Simulation summary

* TiNi5Al4 (P4/mmm): PBEsol formation energy -0.6 eV atom⁻¹
* Zr2AuC (R-3m): HSE06 cell volume per atom 17 A^3/atom
* Sn3SSe5 (R3): evGW0@r²SCAN computed band gap E_g 1.6 eV; vs expt.: Sn3SSe5 (alloy, P-3m1): optical gap 1.41 eV (300 K, piezoreflectance)
* Pt4Pd6LiCu (I4/mmm): SevenNet-0 (machine-learned potential) cell volume per atom 15 A^3/atom
* LaMnSi (P4/nmm): r²SCAN+D3(BJ) formation energy -0.5 eV atom⁻¹
* Zr3HfSi4 (Pm): MACE-MPA-0 (machine-learned potential) B_0 149 GPa
* Ta2W5 (R-3m): PBEsol B_0 289 GPa
* VFeBi (P63/mmc): PET-OMat-S (machine-learned potential) (remark: without LO-TO splitting) top zone-centre optical mode 193 cm^-1
* NaAsS2 (R-3m): PBEsol formation energy -0.6 eV atom⁻¹
* La2Zr2O5Te2 (I4/mmm), at 6 GPa: r²SCAN+rVV10 cell volume per atom 19 A^3/atom
* Cd2Mg3SSe4 (R3m): MACE-MPA-0 (machine-learned potential) B_0 46 GPa
* thallium bismuth sulfide (R-3m), under 0.5 GPa pressure: SCAN computed smallest direct gap 0.504 eV; vs expt.: TlBiS2 (R-3m) at ambient pressure: band gap 0.4 eV
* δ-gallium(III) oxide, under 3 GPa pressure: PBEsol (remark: without LO-TO splitting) top zone-centre optical mode 709 cm^-1; vs expt.: Ga2O3 (β, C2/m) at ambient pressure: highest zone-centre phonon 766.7 cm⁻¹ (298 K, Ag(10), highest Raman-active mode)
* NiIr3Co4 (C222): optPBE-vdW cell volume per atom 12 A^3/atom
* ordered Hf0.5Zr0.5O2 (P-421m): DD-RSH-CAM computed band gap E_g 6.6 eV
* CoCuPd8 (Cmmm), under 3 GPa pressure: r²SCAN maximum distance from Pd to its first-shell neighbors 2.775 Å, volumetric change -1.579 %
* sodium metaborate (Cmc21): DD-RSH-CAM computed smallest direct gap 9.410 eV
* MgCd2Zn2O5 (Imm2): PBEsol formation energy -1.5 eV atom⁻¹
* BaPbTi2O6 (Pmm2): HSE06 computed band gap E_g 3.4 eV
* CaInGe (C2/m): mBEEF (remark: doubtful: it includes the strain energy of another functional's geometry) formation energy -0.5 eV atom⁻¹
* LaCo (Cmcm): r²SCAN length of lattice vector a 4.828 Å, cell parameter along the b axis 8.360 Å, c-axis lattice parameter 4.611 Å, crystallographic density D_x 7.061 g/cm^3, average nearest-neighbor distance 2.661 Å, average nearest-neighbor distance around La (CN = 6) 3.016 Å
* Ga5PAs4 (I-4m2), +1.6% biaxial strain in the (001) plane: r²SCAN cell volume per atom 23 A^3/atom
* Nb2Pb (I4/mmm): r²SCAN min. optical phonon freq. at Γ (imag. as negative) 136.4 cm^-1
* PbCd5Te6 (R3): PBEsol+D3(BJ) cell volume per atom 35 A^3/atom